DFT results

1. SrMgO2 (P3121): r2SCAN+rVV10 atomic volume 15.2 Å³ per atom
2. ZnMnIn2F6 (Fm-3m), -2% biaxial strain in the (110) plane: r2SCAN atomic volume 14.3 Å³ per atom
3. PtCs2F4Cl2 (I4/mmm), -1% uniaxial strain along [001]: PET-MAD-S 1.6+D3(BJ) (machine-learned potential) atomic volume 21.9 Å³ per atom
4. Ba3AlO5 (I4/mcm): PBEsol atomic volume 16.4 Å³ per atom
5. Al6NbTi (P4/mmm): r2SCAN atomic volume 15.7 Å³ per atom
6. Cd2PbS3 (Imm2), +3% uniaxial strain along [001]: PBEsol atomic volume 27.7 Å³ per atom
7. KLiGeF6 (P312): PBEsol+D3(BJ) atomic volume 14.1 Å³ per atom
8. Sc2S3 (R-3), at 1.5 GPa: AM05 atomic volume 20.8 Å³ per atom
9. AlMoTa2N2 (P4/nmm): LDA atomic volume 11.9 Å³ per atom
10. Gd3C (Immm): PBEsol atomic volume 25.1 Å³ per atom
11. GaZrHf (P63/mmc): LDA atomic volume 18.5 Å³ per atom
12. InSc2YN4 (Pmmm), +2.25% biaxial strain in the (010) plane: PET-OMat-S (machine-learned potential) atomic volume 13.1 Å³ per atom
13. Cu2AlNi (I-4m2): vdW-DF atomic volume 12.8 Å³ per atom
14. SnPbTe2 (R3m), +1.2% uniaxial strain along [1-100]: optB88-vdW atomic volume 35.2 Å³ per atom
15. SnPtYLi (F-43m): MS2 atomic volume 18.5 Å³ per atom
16. Heusler SnFe2Ti: HISS atomic volume 13.1 Å³ per atom [experimental value: volume = 14.01 Å³/atom (diffraction)]
17. NbTlOBr4 (C2), at 1 GPa: r2SCAN+rVV10 atomic volume 25.9 Å³ per atom
18. ZnRu2La2 (Immm): PBEsol atomic volume 20.7 Å³ per atom
19. AlCsO2 (I41/amd): MACE-MPA-0 (machine-learned potential) atomic volume 17.3 Å³ per atom [experimental value: AlCsO2 (Fd-3m): volume = 16.60 Å³/atom (diffraction)]
20. TiSi2C3 (P3m1): PBEsol atomic volume 11.2 Å³ per atom
21. WCaBa2O6 (C2/m), +1% uniaxial strain along [001]: r2SCAN atomic volume 14.9 Å³ per atom [experimental value: unstrained WCaBa2O6 (I4/m): volume = 14.76 Å³/atom (diffraction)]
22. Al3CuP2Te2 (P-4m2): PBEsol atomic volume 23.4 Å³ per atom
23. Co4Ag3Si4 (I-43m): PBEsol atomic volume 14.2 Å³ per atom
24. Nb2PdSi2 (Immm), +0.75% uniaxial strain along [100]: HSE06 atomic volume 15.1 Å³ per atom
25. ordered Hg0.75Zn0.25Se0.5Te0.5 (Amm2): r2SCAN atomic volume 30.6 Å³ per atom
26. Ag3CuGe2S4Te2 (P1): PBE0-1/3+SOC atomic volume 24.2 Å³ per atom
27. GaAu3Sb2 (I4/mmm): r2SCAN atomic volume 22.4 Å³ per atom
28. AlCo3Ta2 (Cmmm): r2SCAN atomic volume 13.1 Å³ per atom
29. Cu2BaAs2 (P4/mmm): vdW-DF2 atomic volume 23.8 Å³ per atom
30. GaAlNAs (P2221): PET-OMat-S (machine-learned potential) atomic volume 16.6 Å³ per atom
31. ordered In0.25Al0.75Sb0.25As0.75 (P3m1), -1.5% biaxial strain in the (10-10) plane: PET-OMat-S (machine-learned potential) atomic volume 26.1 Å³ per atom
32. In4Y3LaO12 (Pm): r2SCAN atomic volume 13.2 Å³ per atom